NaMnAs (P4/nmm) | MACE-MPA-0 (machine-learned potential) (remark: doubtful: it relaxed to a cell whose proportions differ from the given one's by over 8%) | volume: 19.5 Å³/atom [expt.: volume 20.87 Å³/atom (diffraction)]
WMo (Ama2), -0.8% biaxial strain in the (010) plane | EAM (force field) | volume: 16.4 Å³/atom
CoCu (P6_3/mmc), +1% biaxial strain in the (0001) plane | PBEsol | volume: 11.1 Å³/atom
TiWSi4 (Amm2), -3.6% uniaxial strain along [001] | MACE-MPA-0 (machine-learned potential) (remark: doubtful: it relaxed to a cell whose proportions differ from the given one's by over 8%) | volume: 13.5 Å³/atom
Mn3Ni2AgP3 (Amm2) | PBEsol | volume: 12.0 Å³/atom
cubic PbHfO3 (Pm-3m) | r2SCAN | volume: 14.0 Å³/atom [expt.: PbHfO3 (Pbam): volume 14.10 Å³/atom (100 K, diffraction)]
ScNbO4 (P-4m2) | SevenNet-0+D3(BJ) (machine-learned potential) | volume: 10.5 Å³/atom
Pb3Si3N8 (Pm) | MACE-MPA-0+D3(BJ) (machine-learned potential) | volume: 13.7 Å³/atom
Nb5N6 (P6_3/mcm), +1.5% biaxial strain in the (0001) plane | PBEsol | volume: 11.1 Å³/atom [expt.: unstrained Nb5N6 (P63/mcm): volume 11.02 Å³/atom (diffraction)]
KCuMoN2 (P-4m2) | SevenNet-l3i5 (machine-learned potential) | volume: 16.6 Å³/atom
In (Im-3m) | PBEsol | volume: 25.8 Å³/atom [expt.: In (I4/mmm): volume 26.14 Å³/atom (diffraction)]
Cs4Au6S5 (P31m), +1.5% biaxial strain in the (0001) plane | PBEsol | volume: 32.7 Å³/atom [expt.: unstrained Cs4Au6S5 (P31m): volume 32.04 Å³/atom (diffraction)]